First-principles data

compound  space group  system  theory  remark  result  measured
copper germanium selenide  Cc, #9  -  SevenNet-0+D3(BJ) (machine-learned potential)  -  ΔH_f -0.2 eV atom⁻¹  formation enthalpy = -173.9 kJ/mol (powder, 298 K, EMF with a solid Cu+ electrolyte)
tetragonal perovskite lead titanium oxide  -  Rh on the Pb site (Rh_Pb), 1 out of 8  DFT (r2SCAN)  doubtful: the run may have ended in a false, metastable or unconverged electronic or spin state  calculated largest E_g near the Fermi energy 1.469 eV; calculated ε(lowest unoccupied) − ε(highest occupied) 0.000 eV  -
stibnite Sb2S3  Pnma  -  rev-vdW-DF2  -  average volume per atom 24 A^3/atom  volume = 24.16 Å³/atom (diffraction)
In8PAs7  R3m, #160  -  r2SCAN+D3(BJ)-ATM  -  calculated largest E_g near the Fermi energy 0.228 eV; calculated ε(lowest unoccupied) − ε(highest occupied) 0.228 eV  -
Ti4MoIr3  I4/mmm  neutral Ir vacancy (site 1 of 2), 32-atom cell, from the pure elements  r2SCAN+SOC  doubtful: it includes the strain energy of another functional's geometry  formation enthalpy 3.9 eV  -
Ca2SF2  -  (11-20) film, about 10 Å thick (on the ordered crystal's own axes)  hybrid DFT (HSE06)  -  calculated energy band gap 4.0 eV  -
KZnP  P63/mmc  -  ωB97X  -  calculated largest E_g near the Fermi energy 5.958 eV; calculated ε(lowest unoccupied) − ε(highest occupied) 5.958 eV  -
Mg3HfTiMnN6  C2, #5  -  DFT (r2SCAN)  -  longitudinal wave velocity of the polycrystalline aggregate 8.313 km s⁻¹; transverse wave speed c_T in a polycrystalline solid 5.090 km s⁻¹; Debye temperature from elastic constants 775.9 K  -
In3Se4(110) surface  C2/m, #12  11.4 Å thick film  HISS  -  WF 4.6 eV  -
Mo2CrRuN4  P-3m1, #164  Cl on the N site (Cl_N) (next to 3 Mo and 3 Ru), 1 out of 16  hybrid DFT (HSE06)  -  ΔE_sub -2.2 eV  -
Hf2Sb  I4/mmm, #139  -  hybrid DFT (HSE06)  doubtful: it includes the strain energy of another functional's geometry  ΔH_f -0.5 eV atom⁻¹  -
CaY3  P63/mmc  -  vdW-DF2  -  mean density of states in a window of roughly ±0.4 eV centred on E_F 1.859 states/eV per atom  -
Sc3Ru2Ir  P4/mmm  neutral Ru vacancy, 24-atom cell  DFT (r2SCAN)  -  mean density of states in a window of roughly ±0.4 eV centred on E_F 0.535 states/eV per atom  -
RbH2OF(010) surface  Pnma, #62  4.1 Å thick film  HISS  doubtful: the cells may differ in a second way, such as a distortion that only some of them made, so their differences needn't come from the stated change  calculated smallest valence-to-conduction band gap at the same k-point 7.514 eV  -
Ge2Sb4SeTe7  Pm, #6  Br on the Te site (Br_Te) (site 2 of 7), 1 out of 14  r2SCAN+rVV10  -  a 7.275 Å; unit-cell edge length b 4.208 Å; unit-cell edge length c 14.25 Å; doped-site bond distance d_avg, averaged over the 3 nearest neighbours 3.049 Å; relative variation of the volume per atom 0.314 %  -
BaAuO2  P63/mmc, #194  S on the O site (S_O), 1 out of 16  r2SCAN+D3(BJ)  -  mean density of states in a window of roughly ±0.4 eV centred on E_F 1.106 states/eV per atom  -